{"formula": "AlGa3N4", "sg": "P3m1, No. 156", "case": "(0001) in-plane biaxial strain of -1.2%", "xc": "GFN1-xTB (tight binding)", "volume per atom [Å3/atom]": 12.6}
{"formula": "Nb2C", "sg": "P-3m1, No. 164", "case": "ε_[0001] = -1.2%, uniaxial", "xc": "r2SCAN", "volume per atom [Å3/atom]": 14.0}
{"formula": "RbKAsOF5", "sg": "Imm2, No. 44", "xc": "HSE06", "volume per atom [Å3/atom]": 17.2}
{"formula": "B2NP", "sg": "P3m1, No. 156", "case": "(10-10) in-plane biaxial strain of +3%", "xc": "PBEsol", "volume per atom [Å3/atom]": 9.1}
{"formula": "Pd3NiRu4P4", "sg": "P-43m, No. 215", "xc": "PBEsol", "volume per atom [Å3/atom]": 13.7}
{"formula": "cubic NbBaO3", "xc": "LDA", "volume per atom [Å3/atom]": 13.2, "measured": "volume 13.18 Å³/atom (diffraction)"}
{"formula": "SnAu7", "sg": "Fm-3m, No. 225", "xc": "HSE12", "volume per atom [Å3/atom]": 18.2}
{"formula": "MnTa4", "sg": "I4/m, No. 87", "xc": "BEEF-vdW", "volume per atom [Å3/atom]": 16.8}
{"formula": "Al5IrRh4", "sg": "P4/mmm, No. 123", "xc": "PET-OMat-S (machine-learned potential)", "volume per atom [Å3/atom]": 13.5}
{"formula": "ZnAg2Cl4", "sg": "I-4, No. 82", "xc": "HSE06", "volume per atom [Å3/atom]": 28.0}
{"formula": "BeCd2SSe2", "sg": "P3m1", "xc": "PET-MAD-S 1.6 (machine-learned potential)", "volume per atom [Å3/atom]": 19.2}
{"formula": "cubic perovskite MoBaO3", "sg": "Pm-3m, No. 221", "xc": "HSE06", "volume per atom [Å3/atom]": 12.9}
{"formula": "Zn4HgSe2Te3", "sg": "R3m, No. 160", "case": "ε_[11-20] = +1.2%, uniaxial", "xc": "PET-OMat-S+D3(BJ) (machine-learned potential)", "volume per atom [Å3/atom]": 27.4}
{"formula": "anatase TiO2", "sg": "I41/amd", "xc": "PET-MAD-S 1.6 (machine-learned potential)", "volume per atom [Å3/atom]": 11.3, "measured": "volume 11.17 Å³/atom (diffraction)"}
{"formula": "AuLaSrSTe2", "sg": "Cmcm, No. 63", "case": "(001) in-plane biaxial strain of +0.8%", "xc": "PBEsol", "volume per atom [Å3/atom]": 28.2}
{"formula": "MoPt", "sg": "P4/mmm", "xc": "PET-OMAD-S (machine-learned potential)", "volume per atom [Å3/atom]": 14.9}
{"formula": "Hf2TiZrO8", "sg": "C222, No. 21", "xc": "r2SCAN", "volume per atom [Å3/atom]": 13.4}
{"formula": "MgGeN2", "sg": "P63/mmc, No. 194", "xc": "r2SCAN", "volume per atom [Å3/atom]": 13.9}
{"formula": "L12 LaSn3", "sg": "Pm-3m", "xc": "SG4", "volume per atom [Å3/atom]": 26.3, "measured": "volume 27.17 Å³/atom (diffraction)"}
{"formula": "LiCu3TiTe4", "sg": "P-43m", "case": "+4.5% biaxial strain in the (111) plane", "xc": "PBEsol", "volume per atom [Å3/atom]": 24.9}
{"formula": "Zn2GeTe4", "sg": "I-4", "xc": "SevenNet-l3i5 (machine-learned potential)", "volume per atom [Å3/atom]": 31.0}
{"formula": "PdRb2H6", "sg": "Fm-3m, No. 225", "case": "ε_[110] = +1.6%, uniaxial", "xc": "LDA", "volume per atom [Å3/atom]": 15.7}
{"formula": "YZn2Ga2", "sg": "I4/mmm", "xc": "r²SCAN+SOC", "volume per atom [Å3/atom]": 17.9}
{"formula": "wurtzite CdO", "sg": "P63mc", "case": "+2% uniaxial strain along [1-100]", "xc": "r2SCAN", "volume per atom [Å3/atom]": 16.4, "measured": "unstrained CdO (Fm-3m): volume 12.94 Å³/atom (diffraction)"}